Crystal  Space group  Method  Remark  Result  observed
B6Si  R-3m  PBEsol  without LO-TO splitting  highest zone-center phonon frequency 988 cm-1  -
MgGa2SiN4  I-42m  PBEsol  -  lowest optical phonon at the zone centre (negative if imaginary) 205.7 cm⁻¹; mean electronic relative permittivity 5.176; long-wavelength refractive index (mean over directions) 2.275; birefringence (extraordinary less ordinary index) 0.019  -
Sc3AlN  Cmmm  PBEsol  -  phonon-limited resistivity at 300 K 51 μΩ cm  Sc3AlN (Pm-3m): resistivity 41.2 μΩ cm (single crystal, film, 295 K)
Ni2CuAl  P4/mmm  SevenNet-l3i5 (machine-learned potential)  -  formation energy -0.4 eV/atom  Ni2CuAl (alloy, Pm-3m): formation enthalpy -155.6 kJ/mol, or -0.4032 eV/atom (high-temperature direct reaction calorimetry)
AuLa2LiO2Se2  P-4m2  SevenNet-0 (machine-learned potential)  -  formation energy -2.2 eV/atom  -
AlCaPd  P4/nmm  r²SCAN  -  volume 21 Å³/atom  -
AlPSc2  Cmcm  PET-OMat-S (machine-learned potential)  -  formation energy -0.9 eV/atom  -
ClS2TlZr  P21/m  HSE06  -  density 4.793 g/cm³; mean distance to the nearest neighbour 2.645 Å; lattice constant a 8.520 Å; lattice constant b 3.734 Å; lattice constant c 8.901 Å; β of the conventional cell 104.7 °  -